At the G0W0@r2SCAN level, silicon carbide [P42/mnm] shows a calculated least direct gap by G0W0 with spin-orbit coupling of 4.18 eV and a calculated excess of the least direct gap over the band gap by G0W0 with spin-orbit coupling of 0.89 eV. At the DFT-r2SCAN level, La2BeGeO6 [R-3] shows a net magnetic moment of 0.00 μB/atom. At the DFT-HSE06 level, Bi12NiGa11O48 [Cmmm] shows a density of 8.15 g/cm³. At the r2SCAN+rVV10 level, K12Cd6Te11 [Cm] shows a volume of 37.5 Å³/atom. At the r2SCAN+rVV10 level, NiAs-type beryllium telluride shows a bulk modulus of 71 GPa. In the lab, BeTe (zinc blende (B3), F-43m) shows a bulk modulus of 66.8 GPa (powder, 300 K). At the r2SCAN+rVV10 level, PbLaS(103) surface [P4/nmm] (remark: perhaps lowered by a distortion) shows a surface energy of 0.71 J/m2. At the DFT-r2SCAN level, lithium calcium germanate(001) surface [I-42m] shows a surface energy of 0.94 J/m2. At the DFT-r2SCAN level, cesium hexaiodoplatinate [Fm-3m] shows an electronic permittivity by r2SCAN of 4.67.